First-principles data

[MS-PBEl] Cu5AgSi [P4/mmm], on the lattice of Pd5AgSi: theoretical energy band gap = 0.00 eV
[PBEsol] MoAg₂Cu [#139]: atomic volume = 15.1 Å³/atom
[HSE06] Hg₂Mg₂S₃Se [#25]: mass density = 5.170 g cm⁻³, avg. NN distance rNN = 2.500 Å, lattice parameter a = 4.165 Å, lattice parameter b = 4.171 Å, lattice parameter c = 11.55 Å, average nearest-neighbor distance at the 4-coordinate Hg site = 2.587 Å
[r²SCAN] Sr₂Ni₄SiGe₃ [#38]: formation energy = -0.54 eV atom⁻¹
[HSE06] Rb₂PdF₃Br [#38]: atomic volume = 23.8 Å³/atom
[PET-MAD-S 1.6 (machine-learned potential)] HfNbCN [#51]: bulk elastic modulus = 240 GPa
[r²SCAN] BeCd₃S₄ [#121]: lattice parameter a = 5.633 Å, lattice parameter c = 11.12 Å, mass density = 4.467 g cm⁻³, avg. NN distance rNN = 2.288 Å
[PBEsol] Zn3MoN4 [Pmn21], -3% biaxial strain in the (001) plane: lowest Γ-point phonon frequency excluding acoustic modes (imaginary reported as negative) = 103.0 cm-1, average electronic part of the relative permittivity = 7.943, mean long-wavelength refractive index = 2.818
[mBEEF] LiSnBi [#166]: atomic volume = 27.0 Å³/atom
[r²SCAN] ZnSiP₂ [#33] (remark: without LO-TO splitting): highest Γ-point phonon frequency = 501 cm-1 [lab value: ZnSiP2 (I-42d): highest zone-centre phonon = 494 cm⁻¹ (optical phonon spectroscopy)]
[MACE-MPA-0 (machine-learned potential)] Ga₅AlSb₆ [#146]: bulk elastic modulus = 50 GPa
[PET-MAD-S 1.6 (machine-learned potential)] Al₄PAsSb₂ [#160]: bulk elastic modulus = 61 GPa
[PET-MAD-S 1.6+D3(BJ) (machine-learned potential)] CsAgSeF₆ [#149]: formation energy = -1.91 eV atom⁻¹
[SOGGA11-X] RbTlBa₂Br₆ [#146]: theoretical minimum vertical band gap = 6.617 eV
[SOGGA] Au₅Li [#123]: atomic volume = 15.9 Å³/atom
[PBEsol] BaCoF₆ [#166] (remark: doubtful): c44 = 17.72 GPa, Poisson's ratio νH in the Hill approximation = 0.319, polycrystalline longitudinal sound velocity = 4.269 km s⁻¹, aggregate shear-wave velocity VS = 2.199 km s⁻¹, Debye temperature from elastic constants = 309.3 K